compound & symmetry & system & theory & remark & result & lab value \\
\hline
C15 TaCo2 & Fd-3m & - & r2SCAN & - & cell parameter a 6.756 Å & a = 6.765 Å (MgCu2 type) \\
Cr5Fe3 & Cmmm & (010) surface, 3.9 Å film & LDA & - & net magnetization 0.98 Bohr magnetons per atom & - \\
Al4 Au1 Sc5 & P4/mmm & neutral point defect V$_{Sc}$ (site 2 of 3), 40-atom cell & r2SCAN & - & average nearest-neighbor outward relaxation at the defect site -0.314 Å; largest atomic shift in the host crystal 0.325 Å & - \\
C5 Nb1 Si4 & I$\bar{4}$m2 & neutral point defect C$_{Si}$ (site 2 of 2), 50-atom cell, from the pure elements & r2SCAN & - & formation energy 3.41 eV & - \\
Ir1 Ru1 & I4$_{1}$/amd & point defect Au$_{Ir}$, 1 in 16 & r2SCAN & - & electronic density of states near the Fermi level (within about 0.4 eV) 0.959 states/eV per atom & - \\
SrIrO4 & C2/c & - & MACE-MPA-0 (machine-learned potential) & - & average volume per atom 15.4 Å³/atom & - \\
GaAl6As7 & I-4m2 & neutral As vacancy (site 2 of 4), 28-atom cell, from the pure elements & HSE06 & doubtful: it includes the strain energy of another functional's geometry & formation energy 4.23 eV & - \\
Ir1 La2 O6 Zn1(010) surface & P2$_{1}$/c & 5.7 Å film & r2SCAN+D3(BJ) & - & surface energy σ 1.59 J m-2 & - \\
La6 P5 S1(010) surface & C2/m & 12.6 Å film & r2SCAN & - & electronic density of states near the Fermi level (within about 0.2 eV) 0.278 states/eV per atom & - \\
double perovskite Sr$_{2}$YTaO$_{6}$ & - & - & HISS+SOC & - & calculated E$_{g}$^dir 6.347 eV & optical gap 4.7 eV (at room temperature, from the onset of optical absorption) \\
B1 Hf2 N1 & Cmcm & neutral point defect V$_{Hf}$ (5-fold site), 32-atom cell & PBEsol & - & electronic density of states near the Fermi level (within about 0.4 eV) 0.264 states/eV per atom & - \\
ikunolite (Bi$_{4}$S$_{3}$) & - & neutral point defect V$_{Bi}$ (6-fold site), 28-atom cell & r2SCAN+D3(BJ)-ATM & - & electronic density of states near the Fermi level (within about 0.4 eV) 0.262 states/eV per atom & - \\
C4 Mo2 Ti1 Zr1(010) surface & C2/m & 7.7 Å film & LDA & - & E$_{vac}$ − E$_{F}$ 4.13 eV & - \\
Nb1 Pt2 Si2 Ta1 & Pmn2$_{1}$ & - & PBEsol & - & electronic density of states near the Fermi level (within about 0.4 eV) 0.548 states/eV per atom; excess enthalpy over a mechanical mixture of Pnma NbPtSi and Pnma TaPtSi -2.001 meV/atom & - \\
Pt1 S1 Se1 & C2/m & two-dimensional crystal, 3 layers & r2SCAN & - & VBM depth below vacuum 5.55 eV & - \\
Hf3 N8 Ta1 Zr4 & P3m1 & - & r2SCAN & - & electronic density of states near the Fermi level (within about 0.4 eV) 0.263 states/eV per atom & - \\
Cu1 Hf1 Mo1 Ti1(110) surface & P4mm & 4.6 Å film & r2SCAN & - & surface energy σ 2.03 J m-2 & - \\
Ni1 P2 Zr2(11$\bar{2}$0) surface & P6$_{3}$/mmc & 3.7 Å film & r2SCAN & - & E$_{vac}$ − E$_{F}$ 4.06 eV & - \\
As2 In5 Sb3(010) surface & Imm2 & 11.2 Å film & rMS-RPBEl & - & CBM depth below vacuum 4.11 eV & - \\
RbAgH2Br4 & I222 & Cl substituting for Br, 1 in 16 & r2SCAN & - & cell parameter a 6.351 Å; b-axis length 8.068 Å; lattice parameter c 8.732 Å; average distance from the dopant site to its nearest neighbor 1.369 Å; change in average atomic volume -0.179 % & - \\
Ir8 Y3 Zr1 & Cm & neutral point defect V$_{Ir}$ (site 2 of 4), 36-atom cell & r2SCAN & doubtful: the average over energy may be far from the value at the Fermi level itself, and can even change the other way & electronic density of states near the Fermi level (within about 0.4 eV) 0.697 states/eV per atom & - \\
BeCdZn2S4 & R3m & neutral Cu interstitial, 32-atom cell, from the pure elements & r2SCAN+rVV10 & - & formation energy 2.78 eV & - \\
A15 Nb3Al & Pm-3n & Co substituting for Nb, 1 in 24 & HISS & - & electronic density of states near the Fermi level (within about 0.4 eV) 0.756 states/eV per atom & - \\
N1 Zr2 & P$\bar{3}$m1 & - & r2SCAN & - & cell parameter a 3.288 Å; lattice parameter c 5.259 Å & - \\